Calculated properties

| Formula | Space group | Case | Method | Remark | Result | experiment |
|---|---|---|---|---|---|---|
| Li2MnS3 | C2/m | - | r2SCAN + SOC | - | MAE density 0.0049 MJ/m³; MCA energy 0.0029 meV per magnetic atom | - |
| KCuHfS3 | No. 63 | - | GW (G0W0 from r2SCAN) | - | computed bandgap 1.94 eV | band gap 1.7 eV (powder, diffuse reflectance) |
| NaIrH2Cl8 | No. 12 | - | r2SCAN+rVV10 | - | magnitude of CQ(Ir) 563 MHz; highest zero-field quadrupole resonance frequency of the Ir nuclei 281 MHz | - |
| Y4Si2O7S3 | No. 141 | valence-band holes | HSE06 | - | Seebeck coefficient at 900 K and a carrier concentration of 1e+21 cm⁻³ 152 μV K⁻¹ | - |
| Pa(SO4)2I | P-3m1 | - | r2SCAN shifted to the HSE06 gap + SOC | - | α_dir(589 nm) 16 per μm | - |
| Ba3BiO6 | No. 148 | - | r2SCAN | - | spin-wave stiffness 733 meV Å²; exchange stiffness constant 1.6 pJ/m | - |
| Ca3Nd2UN6 | No. 12 | - | r2SCAN | 4f levels left out | SOC-corrected formation energy -1.550 eV per atom | - |
| Ba2CoO4 | No. 63 | - | r2SCAN + SOC | - | MAE density 0.13 MJ/m³; MCA energy 0.11 meV per magnetic atom | - |